| Crystal | Symmetry | System | Method | Cell volume per atom [Å3/atom] | lab value |
|---|---|---|---|---|---|
| ordered BaZn0.5Cd0.5 | #225 | - | PBEsol+SOC | 34 | - |
| RhCu3 | I4/mmm | - | vdW-DF2 | 14 | - |
| Cd3Ga3Sb3SeS2 | Cm | - | BEEF-vdW | 29 | - |
| AuBGeO4 | #82 | - | DFT (r2SCAN) | 12 | - |
| rock-salt niobium monocarbide | #225 | - | optB88-vdW | 11 | volume 11.16 Å³/atom (diffraction) |
| Mg4CsSb3 | #123 | at a pressure of 2 GPa | hybrid DFT (HSE06) | 30 | - |
| Mn3FeAg2Al6 | I4mm | - | DFT-PBEsol | 14 | - |
| Mg4AsPN6 | Cm | - | DFT (r2SCAN) | 11 | - |